We ran r2SCAN+D4 on I6 Te1 Tl2 (space group P21/c) and found that its cell length a is 7.826 angstrom, its lattice parameter b is 8.375 angstrom, its cell length c is 13.762 angstrom and its lattice angle β is 123.93 deg. In the lab, I6 Te1 Tl2 (P21/c) shows a = 7.765, b = 8.174, c = 13.756 Å (X-ray powder diffraction, on the paper's own axes). When β-lithium gallium oxide (on the r2SCAN structure) is calculated with G₀W₀@r2SCAN, plus r2SCAN's shift by spin-orbit coupling, the calculated smallest direct gap is 6.20 eV. When it is measured, the band gap is 5.6 eV (powder, optical band gap). We ran LDA on Na1 Sb1 (space group P21/c) and found that its formation enthalpy is -0.34 eV/atom. When Na1 Sb1 (P21/c) is measured, the formation enthalpy is -66.2 kJ/mol (at 298 K). We ran revPBE on As1 I1 Se1 (space group P21/c) (remark: it relaxed far from the starting structure) and found that its formation enthalpy is -0.16 eV/atom. We ran HISS on NdVO4 (space group I41/amd) (on the r2SCAN structure) (remark: 4f levels left out) and found that its calculated smallest direct gap is 5.23 eV. Experiment gives it an optical gap of 3.72 eV (zircon, single crystal, 298 K, direct, optical absorption). When lithium tetrafluoroberyllate (space group R-3) is calculated with r2SCAN, the formation enthalpy is -3.33 eV/atom. Experiment gives it a formation enthalpy of -3.367 eV/atom (298 K). We ran r2SCAN+rVV10 on zirconium trisulfide (space group P21/m) (remark: the highest polar mode's) and found that its TO phonon frequency at Γ is 533 cm-1. We ran B3LYP on CaTa4O11 (space group P6322) (remark: of the electrons alone, at long wavelengths) and found that its refractive index n is 2.11 and its double refraction is 0.0489. When Ta3N5 (space group Cmcm) is calculated with r2SCAN, the cell length a is 3.879 angstrom and the lattice parameter b is 10.260 angstrom. In experiments on it, a = 3.893, b = 10.264, c = 10.264 Å (diffraction, on the paper's own axes). When CsCl-type cesium bromide is calculated with r2SCAN, the isotropic modulus of rigidity is 9.34 GPa, the effective isotropic Young modulus Y is 23.3 GPa, the ν_iso is 0.249, the elastic stiffness c11 is 30.6 GPa, the elastic stiffness c33 is 30.6 GPa and the elastic stiffness c44 is 8.2 GPa. Experimentally, CsBr (Pm-3m) has a shear modulus of 8.8 GPa, a Young's modulus of 23 GPa (cubic, 293 K, polycrystalline average calculated from single-crystal elastic data), a Poisson's ratio of 0.26 (cubic, polycrystal, 293 K), a C11 of 30 GPa (single crystal, 298 K, adiabatic) and a C44 of 7.5 GPa (CsCl structure, single crystal, 298 K, adiabatic, ultrasonic). When sulvanite-type copper niobium sulfide is calculated with BEEF-vdW, the cell length a is 5.578 angstrom. Experimentally, it has a = 5.501 Å (powder XRD). We ran r2SCAN+rVV10 on sylvanite AgAuTe4 and found that its atomic volume is 28.4 Å^3/atom. As measured, it has a volume of 27.76 Å³/atom (diffraction). We ran vdW-DF3-opt2 on rocksalt zirconium mononitride (space group Fm-3m) and found that its isotropic modulus of rigidity is 155 GPa, its effective isotropic Young modulus Y is 388 GPa, its ν_iso is 0.253, its elastic stiffness c11 is 568 GPa, its elastic stiffness c12 is 109 GPa and its elastic stiffness c13 is 109 GPa. As measured, it has a shear modulus of 160 GPa, a Young's modulus of 510 GPa (fcc), a Poisson's ratio of 0.25, a C11 of 471 GPa (rock salt) and a C12 of 88 GPa (rock salt). When zinc-blende GaAs (space group F-43m) is calculated with MS2, the formation enthalpy is -0.36 eV/atom. In the lab, GaAs (F-43m) shows a formation enthalpy of -74 kJ/mol, or -0.383 eV/atom (zincblende). When forsterite (magnesium orthosilicate) (space group Pnma) is calculated with PBEsol, the elastic stiffness c33 is 312 GPa, the elastic stiffness c44 is 77.1 GPa and the elastic stiffness c66 is 64.6 GPa. When cubic cesium lead trichloride is calculated with B3LYP, the cell length a is 5.793 angstrom. When it is measured, a = 5.61 Å (cubic perovskite).